First-principles data

HSE06@PBE run on Cs3TaO8 [#121], (110) plane strained biaxially by +3% finished: calculated bandgap = 5.27 eV
PBE0 run on Sr3Ti2SnO9 [#123] finished: calculated bandgap = 3.95 eV
mBJ run on GaN finished: calculated bandgap = 2.89 eV [observed: band gap = 3.39 eV (wurtzite, 298 K)]
DFT-PBEsol run on Co4Hf4Si7 [#139] finished: calculated bandgap = 0.00 eV
DFT-PBEsol run on ordered MnS0.5Te0.5 [#6], +0.75% axial strain in the [100] direction finished: calculated bandgap = 0.20 eV
DFT (LDA) run on Nb2Mo3 [C2/m] finished: calculated bandgap = 0.00 eV
rev-vdW-DF2 run on Sn6S3SeTe2 [#12] finished: calculated bandgap = 0.00 eV
DFT-PBEsol run on VSnSe4, free-standing 2D crystal, -1% in-plane uniaxial strain perpendicular to the shortest lattice vector finished: calculated bandgap = 0.00 eV
PBE0 run on K2CuSb [#63] finished: calculated bandgap = 2.35 eV
WC run on SnC [#186] finished: calculated bandgap = 0.92 eV
HSE06@PBE run on ordered MoSe0.5S1.5 [#156], (0001) plane strained biaxially by +1.6%, remaining dimensions unchanged finished: calculated bandgap = 1.02 eV [observed: MoSe0.5S1.5 (alloy, P63/mmc): optical gap = 1.79 eV (1 layer, photoluminescence)]
DFT (LDA) run on SnGeO4 [Cmmm] finished: calculated bandgap = 0.88 eV
hybrid DFT (HSE06) run on YScGaN3 [#156] finished: calculated bandgap = 1.81 eV
DFT (LDA) run on ordered Sn0.5Ge0.5Se [#31] finished: calculated bandgap = 0.23 eV
LAK run on AlPt [P213], on the lattice of MgPt finished: calculated bandgap = 0.00 eV [observed: unstrained AlPt (cubic chiral B20 (FeSi type), P213): band gap = 0 eV (metallic, no gap)]
r2SCANh run on ordered CaTi0.5Zr0.5O3 [#123] finished: calculated bandgap = 3.67 eV
DFT-PBE run on LaPd3Se4 [#223] finished: calculated bandgap = 0.00 eV
DFT-PBE run on ordered Hf0.25Ti0.75Ge0.5Si1.5 [#3], under 6 GPa finished: calculated bandgap = 0.00 eV
DFT-PBEsol run on Pb3SiS8 [#166], (0001) plane strained biaxially by -0.8% finished: calculated bandgap = 0.00 eV
DFT-PBE run on Li2PTaO6 [R3] finished: calculated bandgap = 3.33 eV
HSE06@PBE run on ordered Mg0.5Zn0.5O [#156], -1.6% axial strain in the [0001] direction finished: calculated bandgap = 3.50 eV [observed: Mg0.5Zn0.5O (alloy): band gap = 4.5 eV (film)]
DFT-PBEsol run on ordered InP0.8As0.2 [#160], [0001]–[1-100] shear strain: +2.25% finished: calculated bandgap = 0.23 eV
DFT-PBEsol run on Hf2GeTiO8 [#21] finished: calculated bandgap = 2.89 eV
DFT-PBE run on CaZrPd4Bi2 [R-3m], +1.5% biaxial strain in the (0001) plane finished: calculated bandgap = 0.00 eV
DFT-PBEsol run on ordered LiTa0.5Nb0.5O3 [#148], (0001) plane strained biaxially by -1.2% finished: calculated bandgap = 2.85 eV
PBE0@PBE run on ordered Ga0.5Al1.5O3 [#146], [11-20]–[0001] shear strain: +5.4% finished: calculated bandgap = 7.34 eV [observed: Ga0.5Al1.5O3 (alloy, R-3c): band gap = 7.88 eV (film, XPS energy-loss onset)]
DFT-PBEsol run on ordered Na0.5Li2.5P [#156], (0001) plane strained biaxially by -1% finished: calculated bandgap = 0.79 eV
DFT-PBEsol run on chalcopyrite CuAlSe2, (001) plane strained biaxially by +3% finished: calculated bandgap = 0.81 eV [observed: unstrained CuAlSe2 (I-42d): band gap = 2.5 eV (optical absorption and thermoreflectance)]
DFT-PBEsol run on ZrNiSi4 [#38], under 4 GPa finished: calculated bandgap = 0.00 eV
GW (G0W0 from PBE) run on ordered Ga0.5Al0.5N [#156], (0001) plane strained biaxially by +1% finished: calculated bandgap = 4.21 eV
PBE+D3(BJ) run on NbReS2Te2 [#187], under 1 GPa finished: calculated bandgap = 0.00 eV
r2SCANh run on GaScO3 [#146] finished: calculated bandgap = 5.52 eV